Within r2SCAN+U, Ba2NiPdO5 (P-1) is found to have a cell volume per atom of 15.4 Å3/atom. Si3N4 (I-42m) was studied in r2SCAN+rVV10, where its cell volume per atom equals 10.1 Å3/atom. Measurements on Si3N4 (P63/m) find a volume of 10.40 Å³/atom (295 K, diffraction). BeBr2 (Pmc2_1) was studied in rev-vdW-DF2, where its cell volume per atom equals 24.3 Å3/atom. In experiments on BeBr2 (Ibam), the volume is 26.77 Å³/atom (diffraction). HfZrSn2O6 (P2_1/c) was studied in r2SCAN+rVV10, where its cell volume per atom equals 13.8 Å3/atom. Within r²SCAN, K3(TeO3)I (P3) is found to have a cell volume per atom of 31.6 Å3/atom. Mg3CrN4 (Pmn2_1) was studied in r²SCAN, where its cell volume per atom equals 12.0 Å3/atom. Within r2SCAN+rVV10, Pt3GeSe5 (P2_1/m) is found to have a cell volume per atom of 20.6 Å3/atom. VRh (I4_1/amd) was studied in r²SCAN, where its cell volume per atom equals 13.6 Å3/atom. When VRh (P4/mmm) is measured, the volume is 13.58 Å³/atom (diffraction). Ni6Ir (R-3) (spin polarization neglected) was studied in r²SCAN, where its cell volume per atom equals 11.0 Å3/atom. Within r2SCAN+U+rVV10, CrTiF8 (Cmm2) is found to have a cell volume per atom of 11.8 Å3/atom. Within r2SCAN+rVV10, Cu(OH)Br (P21/c) is found to have a cell volume per atom of 14.7 Å3/atom. Within r²SCAN, K2MgPb (Cmcm) is found to have a cell volume per atom of 39.9 Å3/atom.